{"formula": "AgInSe2", "sg": "R-3m", "xc": "PBEsol", "unit-cell edge length a [Å]": 3.940, "length of lattice vector c [Å]": 19.33, "theoretical density [g/cm3]": 7.296, "⟨d_NN⟩ [Å]": 2.786, "experimental value": "a = 3.947, c = 19.884 Å (α-NaFeO2 type, 300 K, high-pressure phase, metastable at 1 bar); AgInSe2 (chalcopyrite, I-42d): density 5.81 g/cm³ (X-ray)"}
{"formula": "InGeP", "sg": "P63mc, No. 186", "case": "biaxially strained by -4.5% in the (11-20) plane", "xc": "PBEsol", "unit-cell edge length a [Å]": 3.589, "theoretical density [g/cm3]": 5.953, "⟨d_NN⟩ [Å]": 2.552, "shortest In nearest-neighbour distance [Å]": 2.812, "out-of-plane strain normal to (11-20) [%]": 5.819}
{"formula": "TiZrTaSe6", "sg": "P3m1", "case": "-3% biaxial strain in the (0001) plane", "xc": "r2SCAN+rVV10", "unit-cell edge length a [Å]": 3.501, "length of lattice vector c [Å]": 18.77, "theoretical density [g/cm3]": 6.615, "⟨d_NN⟩ [Å]": 2.591, "shortest Ta nearest-neighbour distance [Å]": 2.595, "largest Ta–ligand distance in the first coordination shell [Å]": 2.595}
{"formula": "Ca2ZnO3", "sg": "P-3m1, No. 164", "xc": "PBEsol", "unit-cell edge length a [Å]": 3.281, "length of lattice vector c [Å]": 7.824, "theoretical density [g/cm3]": 4.405, "⟨d_NN⟩ [Å]": 2.278}
{"formula": "PdNi3Au3In3", "sg": "P3m1, No. 156", "xc": "r2SCAN", "unit-cell edge length a [Å]": 4.324, "length of lattice vector c [Å]": 10.66, "theoretical density [g/cm3]": 11.71, "⟨d_NN⟩ [Å]": 2.584, "shortest Pd nearest-neighbour distance [Å]": 2.598, "largest Pd–ligand distance in the first coordination shell [Å]": 2.922}
{"formula": "MnFeCo2Ni", "sg": "Fmm2, No. 42", "case": "biaxially strained by +2.4% in the (001) plane", "xc": "PBEsol", "unit-cell edge length a [Å]": 2.860, "lattice parameter b [Å]": 3.979, "length of lattice vector c [Å]": 19.23, "theoretical density [g/cm3]": 8.723, "⟨d_NN⟩ [Å]": 2.391, "shortest Co nearest-neighbour distance [Å]": 2.386}
{"formula": "normal spinel Mg2SnO4", "xc": "r2SCAN", "unit-cell edge length a [Å]": 8.567, "theoretical density [g/cm3]": 4.888, "⟨d_NN⟩ [Å]": 2.002, "experimental value": "a = 8.636 Å (spinel), density 4.74 g/cm³"}
{"formula": "BaVF6", "sg": "R-3", "xc": "PBEsol", "unit-cell edge length a [Å]": 7.347, "length of lattice vector c [Å]": 7.084, "theoretical density [g/cm3]": 4.548, "⟨d_NN⟩ [Å]": 1.961}
{"formula": "M-DyNbO4", "xc": "PBEsol", "unit-cell edge length a [Å]": 7.001, "lattice parameter b [Å]": 10.92, "length of lattice vector c [Å]": 5.058, "theoretical density [g/cm3]": 7.285, "⟨d_NN⟩ [Å]": 1.954, "∠(a, c) of the conventional cell [degrees]": 131.2, "experimental value": "b = 11 Å (diffraction, on the paper's own axes)"}
{"formula": "BaB2HfO6", "sg": "R-3, No. 148", "xc": "r2SCAN", "unit-cell edge length a [Å]": 5.161, "length of lattice vector c [Å]": 16.82, "theoretical density [g/cm3]": 5.565, "⟨d_NN⟩ [Å]": 1.585}
{"formula": "Sn3GeO8", "sg": "Pmmm, No. 47", "case": "biaxially strained by -0.5% in the (010) plane", "xc": "r2SCAN", "unit-cell edge length a [Å]": 3.117, "lattice parameter b [Å]": 6.610, "length of lattice vector c [Å]": 6.630, "theoretical density [g/cm3]": 6.768, "⟨d_NN⟩ [Å]": 1.988, "shortest O nearest-neighbour distance [Å]": 1.932}
{"formula": "KLaHf2O6", "sg": "Amm2", "case": "at 2.5 GPa", "xc": "PBEsol", "unit-cell edge length a [Å]": 8.189, "lattice parameter b [Å]": 5.718, "length of lattice vector c [Å]": 5.734, "theoretical density [g/cm3]": 7.804, "⟨d_NN⟩ [Å]": 2.171, "shortest K nearest-neighbour distance [Å]": 2.842}
{"formula": "Hf2GaC", "sg": "R3m, No. 160", "case": "at 2 GPa", "xc": "r2SCAN", "unit-cell edge length a [Å]": 3.252, "length of lattice vector c [Å]": 21.02, "theoretical density [g/cm3]": 11.35, "⟨d_NN⟩ [Å]": 2.419, "shortest Hf nearest-neighbour distance [Å]": 2.235, "largest Hf–ligand distance in the first coordination shell [Å]": 2.274}
{"formula": "AuCo2Sn2", "sg": "Pmma, No. 51", "xc": "r2SCAN", "unit-cell edge length a [Å]": 5.418, "lattice parameter b [Å]": 4.191, "length of lattice vector c [Å]": 7.247, "theoretical density [g/cm3]": 11.14, "⟨d_NN⟩ [Å]": 2.607}
{"formula": "Mn4CoAl5", "sg": "P4/mmm, No. 123", "case": "biaxially strained by +0.5% in the (001) plane", "xc": "r2SCAN", "unit-cell edge length a [Å]": 2.767, "length of lattice vector c [Å]": 17.02, "theoretical density [g/cm3]": 5.272, "⟨d_NN⟩ [Å]": 2.573, "shortest Mn nearest-neighbour distance [Å]": 2.620, "largest Mn–ligand distance in the first coordination shell [Å]": 2.767}
{"formula": "PbB2ZrO6", "sg": "R-3, No. 148", "case": "at 12 GPa", "xc": "HSE06", "unit-cell edge length a [Å]": 5.019, "length of lattice vector c [Å]": 15.57, "theoretical density [g/cm3]": 6.100, "⟨d_NN⟩ [Å]": 1.544, "shortest Pb nearest-neighbour distance [Å]": 2.508, "largest Pb–ligand distance in the first coordination shell [Å]": 2.508}
{"formula": "BaSrRu2O6", "sg": "Imm2, No. 44", "case": "uniaxial strain ε = +0.75% along [001]", "xc": "r2SCAN", "unit-cell edge length a [Å]": 5.604, "lattice parameter b [Å]": 7.917, "length of lattice vector c [Å]": 5.699, "theoretical density [g/cm3]": 6.870, "⟨d_NN⟩ [Å]": 2.120, "shortest Sr nearest-neighbour distance [Å]": 2.567}
{"formula": "InGaPAs", "sg": "Pmm2, No. 25", "case": "biaxially strained by +0.8% in the (001) plane", "xc": "HSE06", "unit-cell edge length a [Å]": 4.107, "lattice parameter b [Å]": 4.115, "length of lattice vector c [Å]": 17.33, "theoretical density [g/cm3]": 4.941, "⟨d_NN⟩ [Å]": 2.476, "shortest In nearest-neighbour distance [Å]": 2.547}
{"formula": "MgHg2Zn2Te5", "sg": "C2221", "xc": "HSE06", "unit-cell edge length a [Å]": 6.379, "lattice parameter b [Å]": 31.86, "length of lattice vector c [Å]": 6.378, "theoretical density [g/cm3]": 6.120, "⟨d_NN⟩ [Å]": 2.730}
{"formula": "Sn9Si7", "sg": "P3m1, No. 156", "case": "at 6 GPa", "xc": "r2SCAN", "unit-cell edge length a [Å]": 4.142, "length of lattice vector c [Å]": 27.70, "theoretical density [g/cm3]": 5.104, "⟨d_NN⟩ [Å]": 2.511, "shortest Sn nearest-neighbour distance [Å]": 2.509, "largest Sn–ligand distance in the first coordination shell [Å]": 2.739}
{"formula": "MgHg2ZnS4", "sg": "R3m, No. 160", "xc": "PBEsol", "unit-cell edge length a [Å]": 4.025, "length of lattice vector c [Å]": 39.50, "theoretical density [g/cm3]": 5.566, "⟨d_NN⟩ [Å]": 2.426}
{"formula": "TiRu6Si5", "sg": "Cmmm, No. 65", "xc": "r2SCAN", "unit-cell edge length a [Å]": 4.146, "lattice parameter b [Å]": 12.47, "length of lattice vector c [Å]": 5.867, "theoretical density [g/cm3]": 8.704, "⟨d_NN⟩ [Å]": 2.517, "shortest Ru nearest-neighbour distance [Å]": 2.501}
{"formula": "Nb2Ru3Sn2", "sg": "R3m, No. 160", "xc": "HSE06", "unit-cell edge length a [Å]": 4.416, "length of lattice vector c [Å]": 21.41, "theoretical density [g/cm3]": 10.01, "⟨d_NN⟩ [Å]": 2.657}
{"formula": "InGa2Al2P5", "sg": "I-4m2, No. 119", "case": "biaxially strained by -4.5% in the (001) plane", "xc": "PBEsol", "unit-cell edge length a [Å]": 3.738, "length of lattice vector c [Å]": 28.93, "theoretical density [g/cm3]": 3.806, "⟨d_NN⟩ [Å]": 2.346, "shortest Al nearest-neighbour distance [Å]": 2.341, "largest Al–ligand distance in the first coordination shell [Å]": 2.343}